formula, space group, case, method, remark, result, observed
CuAlBr4, I-4, -, DFT-HSE06, -, atomic volume 32.0 Å³/atom, "CuAlBr4 (P-42c): volume = 29.04 Å³/atom (293 K, diffraction)"
Sc5Co4In, P4/mmm, -, PET-OMat-S (machine-learned potential), -, lowest Γ-point phonon frequency excluding acoustic modes (imaginary reported as negative) 51.54 cm^-1, -
orthorhombic InGaO3, Cmc2_1, +2% isotropic strain within the (010) plane, HSE06+BSE, -, refractive index at 589 nm including excitonic effects 2.052, -
tetragonal ZrPt2Ni, I4/mmm, -, DFT-PBEsol, -, density 14.89 g/cm^3; mean nearest-neighbour distance 2.756 angstrom; unit-cell edge length a 3.898 angstrom; length of lattice vector c 7.928 angstrom; mean bond length between the Zr site and its 12 nearest neighbours 2.772 angstrom, -
pseudocubic cadmium indium selenide, -, -, DFT-HSE06, -, calculated smallest valence-to-conduction band gap at the same k-point 1.803 eV, "smallest direct gap = 1.72 eV (pseudocubic, 300 K, optical)"
orthorhombic ordered Mg0.5Cd0.5Te, Amm2, -, DFT-HSE06, -, calculated smallest valence-to-conduction band gap at the same k-point 2.183 eV; polycrystalline shear modulus in the Voigt-Reuss-Hill approximation 9.80 GPa; Hill-averaged Young's modulus 25.45 GPa; Hill-averaged Poisson ratio 0.298; polycrystalline longitudinal sound velocity 2.716 km s⁻¹; transverse wave speed cT in a polycrystalline solid 1.457 km s⁻¹, -
trigonal zinc sulphide (ZnS), P3m1, "-2.4% biaxial strain parallel to (11-20), zero out-of-plane strain", MVS, -, calculated smallest valence-to-conduction band gap at the same k-point 3.559 eV, "unstrained ZnS (zincblende, F-43m): band gap = 3.66 eV (300 K, direct)"
trigonal Ag4CuIn5, P3m1, -, DFT-r2SCAN, -, ΔEf 0.07 eV per atom, -
Ba2HfZrF12, C222, "+1.5% biaxial strain in the (100) plane, other dimensions held", DFT-r2SCAN, doubtful: two programs disagree under PBEsol, strain energy per atom 3.066 meV/atom, -
trigonal ZrS2O6, P-3m1, -, SCAN+rVV10, -, atomic volume 14.2 Å³/atom, -
RuCo2Pt5Ni2, P2/m, -, DFT-PBEsol, -, ΔEf -0.04 eV per atom, -
orthorhombic Zr2TiCo3Cu6, Fmmm, -1.6% isotropic strain within the (001) plane, DFT-r2SCAN, -, atomic volume 12.8 Å³/atom, -
4H hexagonal silver, -, -1% [0001] uniaxial strain, revTPSS, -, atomic volume 16.6 Å³/atom, unstrained Ag (P63/mmc): volume = 18.04 Å³/atom (diffraction)
rhombohedral Ag2TeCl6, R-3, -1% isotropic strain within the (11-20) plane, LC-ωPBE, -, calculated band gap Eg 8.04 eV, -
orthorhombic SrCuMg2F8, Cmmm, -, PBEsol+DMFT, -, largest paramagnetic-state d-shell local moment at long times 0.970 μ_B; instantaneous d-shell moment (maximum over sites) 0.986 μ_B, -
monoclinic Ca2Pt2GaSn3, Cm, pressurized to 1 GPa, DFT-r2SCAN, -, atomic volume 21.6 Å³/atom, -
rhombohedral Pt3Te2, R32, -, PET-OMat-S (machine-learned potential), -, ΔEf -0.23 eV per atom, -
P2TeSeS, C2/m, -, DFT (LDA), doubtful: it includes the strain energy of another functional's geometry, ΔEf 0.00 eV per atom, -
rhombohedral KNa2YCl6, R3, -1.5% isotropic strain within the (0001) plane, HSE06+BSE, -, lowest direct exciton binding energy 2.114 eV; optical gap (lowest bright exciton) 5.014 eV; refractive index at 589 nm including excitonic effects 1.754, -
4H-tin disulfide, -, -2% [11-20] uniaxial strain, rev-vdW-DF2, -, median ħω of optical transitions 4.885 eV; strain energy per atom 3.427 meV/atom; axial stress under uniaxial loading (tensile positive) -2.375 GPa, -
monoclinic Co3CuSe4S4, C2/m, sheared by +3% between the [010] and [100] axes, DFT-HSE06, -, calculated band gap Eg 0.00 eV, -
hexagonal CaInSi, P6_3/mmc, pressurized to 2 GPa, DFT-r2SCAN, -, calculated band gap Eg 0.00 eV, -
orthorhombic Ni3Rh3Al2, Pmmm, -, optB88-vdW, -, magnetization M 0.13 μB/atom, -
orthorhombic In2SnTe, Pmn2_1, -, DFT-PBEsol, -, atomic volume 36.0 Å³/atom, -